N [Immm, No. 71], at 1.5 GPa | vdW-DF3-opt1 | volume 16 Å³/atom
Ba<sub>2</sub>Mg<sub>2</sub>P<sub>2</sub>O [I4/mmm, No. 139] | MACE-MPA-0 (machine-learned potential) | volume 22 Å³/atom
ordered Sc<sub>0.5</sub>Ga<sub>0.5</sub>N [R-3m, No. 166], +2% uniaxial strain along [0001] | r2SCAN | volume 11 Å³/atom
NbTi<sub>3</sub>C<sub>4</sub> [Cmmm, No. 65] | SCAN+rVV10 | volume 10 Å³/atom
Be<sub>2</sub>PN<sub>3</sub> [Cmc2<sub>1</sub>, No. 36] | MACE-MPA-0 (machine-learned potential) | volume 8 Å³/atom
Ta2NbSi2 [P4/mbm] | r2SCAN | volume 16 Å³/atom
TiGaSb [P4/nmm, No. 129] | HSE06 | volume 19 Å³/atom
Ta3Nb3Pt2 [Pmm2] | r2SCAN | volume 17 Å³/atom
Ti<sub>2</sub>Zn [P-62m, No. 189] | HSE06 (remark: doubtful: it relaxed to a cell whose proportions differ from the given one's by over 8%) | volume 16 Å³/atom
half-Heusler YNiSb | PET-MAD-S 1.6+D3(BJ) (machine-learned potential) | volume 21 Å³/atom; vs experiment: volume 20.96 Å³/atom (diffraction)
Y<sub>4</sub>AgZn [P4/mmm, No. 123] | LDA | volume 24 Å³/atom
Zr3S2Se4 [R3] | PET-OMat-S+D3(BJ) (machine-learned potential) | volume 24 Å³/atom
W<sub>5</sub>TiAl<sub>2</sub> [P-4m2, No. 115] | optB88-vdW | volume 16 Å³/atom
ZrSnO4 [P21/c] | r2SCAN (remark: doubtful: two programs disagree under PBEsol) | volume 13 Å³/atom
Mg3Pt4Zn [I4/mmm] | optPBE-vdW | volume 16 Å³/atom
Ga<sub>2</sub>AlB<sub>2</sub>P<sub>5</sub> [R3m, No. 160] | rVV10 | volume 17 Å³/atom
AlSiS3 [P-31m] | PET-OMat-S+D3(BJ) (machine-learned potential) | volume 19 Å³/atom
SrCd<sub>2</sub>Br<sub>5</sub>Cl [Cm, No. 8] | r2SCAN | volume 33 Å³/atom
FeN [I4/mmm, No. 139] | PBEsol | volume 8 Å³/atom; vs experiment: FeN (F-43m): volume 9.99 Å³/atom (diffraction)
BaCrNiAs2 [I-4m2] | SevenNet-l3i5 (machine-learned potential) | volume 21 Å³/atom
TiS [P6<sub>3</sub>/mmc, No. 194], -3.6% uniaxial strain along [1-100] | HSE06 | volume 14 Å³/atom; vs experiment: unstrained TiS (P63/mmc): volume 15.18 Å³/atom (diffraction)
Ga<sub>3</sub>NAs<sub>2</sub> [P3m1, No. 156], +2.4% biaxial strain in the (10-10) plane | HSE06 | volume 19 Å³/atom
WZn<sub>2</sub>Ag [P4/mmm, No. 123] | r²SCAN+SOC | volume 15 Å³/atom
Sc<sub>4</sub>Bi<sub>3</sub>Te [Cmmm, No. 65] | r2SCAN | volume 27 Å³/atom
MgCaO<sub>2</sub> [R3m, No. 160], at 4 GPa | r²SCAN+D4 | volume 14 Å³/atom
Rb4H4TeSSe2 [Cm] | PET-OMat-S+D3(BJ) (machine-learned potential) | volume 29 Å³/atom
CaAuCuGe<sub>2</sub> [I-4m2, No. 119] | HISS+SOC | volume 19 Å³/atom
CdMgSSe [R3m, No. 160], -0.75% biaxial strain in the (0001) plane | PET-OMat-S+D3(BJ) (machine-learned potential) | volume 25 Å³/atom
K<sub>2</sub>LiAs [R3m, No. 160] | PBEsol (remark: doubtful: two programs disagree under PBEsol) | volume 29 Å³/atom
RbAuH<sub>3</sub> [I4/mmm, No. 139] | optPBE-vdW | volume 17 Å³/atom
NbAg<sub>2</sub> [P6/mmm, No. 191], at 12 GPa | PBEsol | volume 16 Å³/atom
CdO [R3m] | revTPSS | volume 17 Å³/atom; vs experiment: CdO (Fm-3m): volume 12.95 Å³/atom (diffraction)